HSE06 hybrid DFT run on tetragonal WAg2Se4 (space group I-42m) finished: computed Eg = 1.70 eV
r2SCAN+rVV10 run on orthorhombic BeBH4F (space group Cmc21) finished: computed Eg = 6.75 eV
r2SCAN meta-GGA run on Cs8Sn7MoI8O48 (space group C2) finished: computed Eg = 2.54 eV
r2SCAN meta-GGA run on orthorhombic Pa3PmNd2O12 (space group Fddd) (remark: 4f levels left out) finished: computed Eg = 3.15 eV
r2SCAN meta-GGA run on rhombohedral SnB6 (space group R-3m) finished: computed Eg = 0.48 eV
r2SCAN meta-GGA run on TaMo7Ge8Si8 (space group P4mm) finished: computed Eg = 0.00 eV
HSE06 hybrid DFT run on monoclinic IrGaPr2O6 (space group P21/c) (remark: 4f levels left out) finished: computed Eg = 3.17 eV
HSE06 hybrid DFT run on triclinic SnGa4Sc11O24 (space group P1) finished: computed Eg = 2.45 eV
an optimally tuned hybrid with spin-orbit coupling run on tetragonal Hg2AgBS4 (space group I-42m) finished: computed Eg = 1.43 eV
DFT-LDA run on cubic Ga2IrLi (space group Fm-3m) finished: computed Eg = 0.00 eV; vs experimental value: band gap 0 eV (a metal, no gap)
HSE06 hybrid DFT run on half-Heusler IrHfSb (space group F-43m) finished: computed Eg = 1.77 eV
HSE06 hybrid DFT run on monoclinic ZrHfCa2O6 (space group P21/c) finished: computed Eg = 5.88 eV